Computed values

Crystal; Space group; System; experiment; Method; Remark; Result
ZrSi2O6; C222, No. 21; -3% [010] uniaxial strain; -; GGA-PBEsol; -; "ΔE vs. the undeformed cell 3.401 meV/atom; uniaxial stress (+ tensile, − compressive) -1.926 GPa"
Ti3IrSi4; Pm; -; -; r²SCAN; -; "shortest bond length from Si to its first coordination sphere 2.411 angstrom; longest Si–neighbour distance in the first coordination sphere 2.735 angstrom"
ordered Na0.5Li0.5Se; P3m1, No. 156; -; -; SevenNet-l3i5 (machine-learned potential); -; E_f -0.8 eV per atom
rock-salt muriate of potash; -; at 4 GPa; KCl (Fm-3m) at ambient pressure: band gap = 8.5 eV; GW (G0W0@PBE); -; calculated band gap 8.6 eV
Ta2Si3C3Sn2; R3m; -; -; r²SCAN; -; near-Fermi-level density of states (DOS, window half-width ≈ 0.2 eV) 0.502 states/eV per atom
L12 Pd3Fe; Pm-3m; -; ordered moment = 2.73 μB (Cu3Au type, for Fe, 300 K, neutron diffraction and magnetization); r²SCAN; -; "mean Fermi velocity ⟨v_F⟩ 3.897 10⁵ m/s; DOS spin polarization near E_F -48.33 %; maximum site-projected spin moment 3.504 μ_B"
CsCl-type RuSi; Pm-3m; -2% uniaxial strain along [110]; -; GGA-PBEsol; doubtful; near-Fermi-level density of states (DOS, window half-width ≈ 0.2 eV) 0.126 states/eV per atom
Bi3Sb5; R3m, No. 160; biaxially strained by +0.75% in the (0001) plane; -; GGA-PBEsol; -; "ΔE vs. the undeformed cell 1.005 meV/atom; ⟨σ_∥⟩ (tension positive) 0.679 GPa"
ordered W0.375Mo0.625N; P-3m1, No. 164; at 12 GPa; -; r²SCAN; -; volume 10 Å3/atom
Ge2SiN4; R3m, No. 160; biaxially strained by -0.75% in the (0001) plane; -; GGA-PBE; -; ε_zz (z normal to the (0001) plane) 0.201 %
monoclinic InGaO3; -; -; band gap = 3.3 eV (β-Ga2O3 type, approximate); HSE06@PBE; -; calculated band gap 3.4 eV
potassium iodide (KI); Fm-3m, No. 225; -; band gap = 6.2 eV (B1 (NaCl-type)); HSE06@PBE; -; calculated band gap 4.8 eV